1. intermetallic BaGa4 in I4/mmm, no. 139: r2SCAN cell parameter a 4.566 angstrom, length of lattice vector c 10.727 angstrom; vs lab value: a = 4.566, c = 10.778 Å (powder X-ray diffraction)
2. AlB2-type ScB2: RPBE cell parameter a 3.162 angstrom, length of lattice vector c 3.553 angstrom; vs lab value: a = 3.15, c = 3.504 Å (single crystal, 213 K, single-crystal X-ray diffraction)
3. h-BN-like Al0.75Sc0.25N with 16.7% La substitution on the cation sublattice, layers constrained to be planar, in-plane lattice fixed to that of wurtzite (0001) at +1% biaxial strain, one Al28Sc12La8N48 special quasirandom structure: r2SCAN (remark: not checked against measurements) a-axis lattice constant 3.403 angstrom, unit-cell dimension along the c axis 4.913 angstrom
4. polar orthorhombic (Pca21) Hf0.5Zr0.5O2 with Y on 6.25% of the cation sites and compensating vacancies on 1.56% of the O sites, (111) film, in-plane biaxial strain -2%, a single quasi-random Hf15Zr15Y2O63 configuration: PBEsol (remark: not checked against measurements) a-axis lattice constant 5.202 angstrom, cell length b 5.018 angstrom, unit-cell dimension along the c axis 5.065 angstrom
5. intermetallic MgHg in Pm-3m, no. 221: RPBE cell parameter a 3.552 angstrom; vs lab value: a = 3.44 Å (CsCl type)
6. polar orthorhombic (Pca21) ZrO2 with Ni on 3.12% of the cation sites and compensating vacancies on 1.56% of the O sites, stress-free, one quasi-random Zr31NiO63 cell: LDA (remark: not checked against measurements) a-axis lattice constant 5.208 angstrom, cell length b 5.012 angstrom, unit-cell dimension along the c axis 5.041 angstrom
7. Zn0.67Mg0.33O, layered hexagonal, buckling suppressed by constraint, Y dopant on 4.17% and compensating V_cation on 2.08% of cation sites, zero external stress, random alloy modelled by one Zn29Mg16Y2O48 SQS: r2SCAN+rVV10 (remark: not checked against measurements) a-axis lattice constant 3.463 angstrom, unit-cell dimension along the c axis 4.357 angstrom
8. TiN in Fm-3m: r2SCAN cell parameter a 4.231 angstrom; vs lab value: a = 4.24 Å (cubic, 298 K)
9. w-GaN:La with La at 33.3% of cation sites, (0001) film, in-plane biaxial strain +3%, a single quasi-random Ga32La16N48 configuration: r2SCAN+rVV10 (remark: not checked against measurements) a-axis lattice constant 3.534 angstrom, unit-cell dimension along the c axis 5.360 angstrom
10. β-Ga2O3 in C2/m: HSE06 (as a correction to r2SCAN forces) cell parameter a 12.285 angstrom, unit cell dimension b 3.042 angstrom, length of lattice vector c 5.807 angstrom, β 103.736 degrees; vs lab value: a = 12.219, b = 3.04, c = 5.805 Å (monoclinic beta, ceramic, powder XRD, on the paper's own axes)
11. polar orthorhombic (Pca21) ZrO2 with Gd on 18.8% of the cation sites and compensating vacancies on 4.69% of the O sites, stress-free, one quasi-random Zr26Gd6O61 cell: PBEsol (remark: not checked against measurements; the polar phase is strongly distorted; a more distorted form of the stress-free polar phase is lower) a-axis lattice constant 5.239 angstrom, cell length b 5.131 angstrom, unit-cell dimension along the c axis 5.163 angstrom
12. polar orthorhombic (Pca21) ZrO2 with Ba on 6.25% of the cation sites and compensating vacancies on 3.12% of the O sites, (111) film at +2% biaxial strain, one quasi-random Zr30Ba2O62 cell: r2SCAN+rVV10 (remark: not checked against measurements; the polar phase is strongly distorted) a-axis lattice constant 5.309 angstrom, cell length b 5.106 angstrom, unit-cell dimension along the c axis 5.181 angstrom
13. w-Al0.75Sc0.25N:Ga with Ga at 16.7% of cation sites, (0001) film, in-plane biaxial strain 0%, a single quasi-random Al28Sc12Ga8N48 configuration: r2SCAN+rVV10 (remark: not checked against measurements) a-axis lattice constant 3.228 angstrom, unit-cell dimension along the c axis 5.052 angstrom
14. polar o-ZrO2 with 12.5% of the cations replaced by Ce, (111) film, in-plane biaxial strain 0%, a single quasi-random Zr28Ce4O64 configuration: r2SCAN (remark: not checked against measurements) a-axis lattice constant 5.320 angstrom, cell length b 5.127 angstrom, unit-cell dimension along the c axis 5.160 angstrom
15. cubic perovskite SrNbO3 in Pm-3m: r2SCAN cell parameter a 4.037 angstrom; vs lab value: a = 4.02 Å (cubic perovskite)
16. Ruddlesden-Popper-type Sr2TiO4, stress-free I4/mmm crystal, undistorted RP cell directions, a no longer than b: PBEsol a-axis lattice constant 3.872 angstrom, unit-cell dimension b 3.872 angstrom, length of lattice vector c 12.498 angstrom, V/f.u. 93.69 Å³
17. wurtzite GaN with Zn on 8.33% of the cation sites and Si on 8.33% of the cation sites, (0001) film at 0% biaxial strain, one quasi-random Ga40Zn4Si4N48 cell: r2SCAN+rVV10 (remark: not checked against measurements) a-axis lattice constant 3.162 angstrom, unit-cell dimension along the c axis 5.157 angstrom
18. w-AlN:Y with Y at 8.33% of cation sites, (0001) film, in-plane biaxial strain -3%, a single quasi-random Al44Y4N48 configuration: r2SCAN (remark: not checked against measurements) a-axis lattice constant 3.075 angstrom, unit-cell dimension along the c axis 5.129 angstrom
19. rs-AlN with 33.3 cation% Zn and 16.7 cation% Ta, zero external stress, random alloy modelled by one Al24Zn16Ta8N48 SQS: LDA (remark: not checked against measurements) a-axis lattice constant 4.184 angstrom
20. ZnO constrained to the flat-layered hexagonal structure with Mg (25% of total cations) segregated to every second cation layer along [0001], unstrained Zn36Mg12O48 supercell: r2SCAN+rVV10 (remark: not checked against measurements) a-axis lattice constant 3.439 angstrom, unit-cell dimension along the c axis 4.345 angstrom
21. Ta in Im-3m, no. 229, at a constant hydrostatic pressure of 4 GPa: PBEsol cell parameter a 3.260 angstrom; vs lab value: Ta (bcc, Im-3m) at ambient pressure: a = 3.303 Å (85 K, powder X-ray diffraction)
22. rutile TiO2, (101) film at -1% biaxial strain, space group P21/c, the ideal rutile cell's axes: LDA (remark: not checked against measurements) a-axis lattice constant 4.531 angstrom, unit-cell dimension b 4.506 angstrom, length of lattice vector c 2.926 angstrom, V/f.u. 29.87 Å³, maximum angular distortion of the unit cell from 90° 0.9 degrees
23. antiperovskite Sc3PbB: r2SCAN cell parameter a 4.671 angstrom; vs lab value: a = 4.622 Å (diffraction)
24. Mg-Hf codoped zincblende Al0.67Sc0.33N with 2.08% and 2.08% of the cations replaced, respectively, zero external stress, random alloy modelled by one Al30Sc16HfMgN48 SQS: LDA (remark: not checked against measurements) a-axis lattice constant 4.513 angstrom